1. GaAl₅P₅Sb (#8): DFT (PBE) (remark: doubtful) average electron effective mass 0.35 m₀
2. SnPtS₄ (#10), under biaxial strain of -1% in the (100) plane: PBE+D3(BJ) (remark: without LO-TO splitting) highest Γ-point phonon frequency 337 1/cm
3. TiSiC₂ (#156), -1% [0001] uniaxial strain: GW (G0W0@PBE) (remark: doubtful: the step to a band edge, which was taken from another method's bands, may not hold here) calculated band gap 1.75 eV
4. Pb₂BiNbO₆ (#25): MACE-MPA-0 (machine-learned potential) (remark: without LO-TO splitting) highest Γ-point phonon frequency 814 1/cm
5. ZrSSe (P3m1): GW (G0W0@PBE) calculated band gap 1.22 eV [measured: ZrSSe (alloy, P-3m1): band gap = 1.32 eV (optical absorption)]
6. scheelite-type NaO₄I (#88), under biaxial strain of +3% in the (001) plane: DFT (PBE) out-of-plane strain normal to (001) -2.605 %
7. MgCl₂ (#225): DFT (LDA) calculated Eg (direct) 3.474 eV [measured: MgCl2 (R-3m): band gap = 9.2 eV]
8. KMgScN2 (P-4m2): AM05 bulk modulus B0 50 GPa
9. rock salt AgCl: PET-MAD-S 1.6 (machine-learned potential) cell volume per atom 21.4 Å3/atom [measured: volume = 21.33 Å³/atom (diffraction)]
10. rock-salt CoO (Fm-3m): MACE-MPA-0 (machine-learned potential) (remark: not the ground state) G_Hill 80.05 GPa, VRH Young's modulus 203.2 GPa, elastic stiffness coefficient c11 258.1 GPa, elastic stiffness coefficient c12 91.36 GPa, elastic stiffness coefficient c44 77.90 GPa [measured: shear modulus = 71.3 GPa (298 K), Young's modulus = 191 GPa (polycrystal, 298 K), C11 = 261.23 GPa (single crystal, 298 K), C12 = 146.99 GPa (single crystal, 298 K), C44 = 83 GPa (rock salt, single crystal)]
11. PbSnO₃ (#87): MS2 hole effective mass (harmonic mean over directions) 3.161 m₀
12. AlB5N6 (Amm2), at 8 GPa: rev-vdW-DF2 cell volume per atom 8.6 Å3/atom
13. Mn₂FePtPd₄ (#25), lattice fixed to that of Mn₂FePtNi₄: DFT (PBEsol) average nearest-neighbor distance 2.492 Å, mean bond length between the Pd site and its 12 nearest neighbours 2.541 Å
14. α-GeTe (#160), under biaxial strain of +0.8% in the (0001) plane: DFT (PBEsol) out-of-plane strain normal to (0001) -0.720 %
15. GaAlSb₂ (#8), +3.6% [100] uniaxial strain: DFT (PBE) hole effective mass (harmonic mean over directions) 0.097 m₀
16. lonsdaleite (C) (#194): DFT (LDA) cell volume per atom 5.6 Å3/atom [measured: volume = 5.56 Å³/atom (diffraction)]
17. Ga2SeS, sheet: PBE+SOC valence band maximum below the vacuum level 5.98 eV
18. Cd₂SSe (#115), under biaxial strain of -1.2% in the (001) plane: PET-OMAD-S (machine-learned potential) cell volume per atom 26.2 Å3/atom
19. TiLi₂Al (#225): DFT (PBEsol) elastic stiffness coefficient c44 77.03 GPa, Poisson's ratio from the Hill-averaged bulk and shear moduli 0.185, polycrystalline longitudinal sound velocity 7.092 km/s, polycrystalline transverse sound velocity 4.410 km/s, Debye temperature derived from elastic moduli 593.9 K
20. LaSc₂BiO₆ (#155): DFT (PBE) average electron effective mass 0.51 m₀
21. Nb₂Se₃Te (#156), pressurized to 4 GPa: rev-vdW-DF2 electronic density of states near the Fermi level (within about 0.2 eV) 0.992 states/eV per atom
22. Al₂Ga₂P₃As (#6), +1.6% strain along the [100] axis, no transverse cell relaxation: HSE06@PBE calculated band gap 1.85 eV
23. Bi₂InGaO₆ (#187): DFT (PBE) unit-cell edge length a 3.715 Å, unit cell dimension c 12.44 Å, density 7.804 g/cm3, average nearest-neighbor distance 2.116 Å
24. CoNiCuIn (#216): MACE-MPA-0 (machine-learned potential) lowest optical-branch frequency at the BZ center (negative for an imaginary mode) 106.4 1/cm
25. Cs₂AgInCl₆ double perovskite, +2% strain along the [111] axis, no transverse cell relaxation: DFT (PBEsol) (remark: doubtful) hole effective mass (harmonic mean over directions) 0.635 m₀
26. FeAu₂Ni (#123): MACE-MPA-0 (machine-learned potential) (remark: not the ground state) formation energy per atom 0.15 eV/atom
27. SnGePCl, sheet, +1.5% in-plane biaxial strain: LAK valence band maximum below the vacuum level 5.75 eV
28. Ga₃P₂N (#9): SevenNet-l3i5 (machine-learned potential) cell volume per atom 17.3 Å3/atom
29. tetragonal BaTiO3 (P4mm), +1% biaxial strain in the (001) plane: GW (G0W0@PBE) calculated band gap 3.24 eV [measured: unstrained BaTiO3 (tetragonal, P4mm): band gap = 3.3 eV]
30. Pb2SnSeTe2 (Cm): DFT (r2SCAN) average electron effective mass 0.17 m₀
31. HgZn₂SeTe₂ (#156), under biaxial strain of +1.5% in the (101̄0) plane: DFT (r2SCAN) (remark: without LO-TO splitting) highest Γ-point phonon frequency 207 1/cm
32. CdHg4ZnSe6 (Cm): PET-OMat-S (machine-learned potential) (remark: without LO-TO splitting) highest Γ-point phonon frequency 181 1/cm